Computed values

formula	space group	system	theory	remark	result	experimental value
Hf$_{3}$Ta$_{2}$WN$_{6}$	P3m1	+3% uniaxial strain along [11-20]	r²SCAN-L	-	589 nm reflectivity 39.52 %; refractive index n (λ = 589 nm) 2.966; 589 nm extinction coefficient 1.972; refractive index n (λ = 193 nm) 2.628; 193 nm extinction coefficient 1.684	-
Ca$_{2}$MgO$_{3}$	P$\bar{3}$m1	-	PBEsol+D3(BJ)	-	enthalpy of formation -3.16 eV atom⁻¹	-
tongbaite (chrome carbide)	-	at 3 GPa	hybrid DFT (HSE06)	-	theoretical band gap 0.00 eV	Cr3C2 (Pnma) at ambient pressure: band gap 0 eV (metallic, no gap)
AgCo$_{4}$	I4/m	-	PET-OMat-S (machine-learned potential)	-	volume per atom 12.3 Å³ per atom	-
BaCrPO$_{6}$	P312	-	PBE0	-	net magnetization 0.11 μB/atom	-
Hg$_{5}$S$_{3}$Se$_{2}$	Cm	-	DFT-PBEsol	-	theoretical band gap 0.00 eV	-
stannite Cu$_{2}$HgGeS$_{4}$	I$\bar{4}$2m	+2% uniaxial strain along [100]	r²SCAN+D3(BJ)+SOC	-	volume per atom 19.6 Å³ per atom	unstrained Cu2HgGeS4 (I-42m): volume 19.84 Å³/atom (diffraction)
GeSb$_{2}$SeTe$_{3}$	Pm	-1% biaxial strain in the (001) plane	rev-vdW-DF2	-	ΔE vs. the undeformed cell 1.387 meV per atom; mean in-plane stress (negative in compression) -0.744 GPa	-
RhIn$_{2}$	I4/mcm	-	r²SCAN+rVV10	-	density of states within about 0.4 eV of the Fermi energy 0.474 states/eV per atom	-
germanium diselenide	I$\bar{4}$2d	at 6 GPa	DFT (r2SCAN)	-	CBM effective mass 0.38 mₑ	-
SrCa3Rh2Ag2N2	Fmmm	-	SevenNet-0 (machine-learned potential)	-	volume per atom 21.3 Å³ per atom	-
NiTa$_{2}$Cl$_{12}$	P$\bar{1}$	-	r²SCAN+rVV10	doubtful	CBM effective mass 3.92 mₑ	-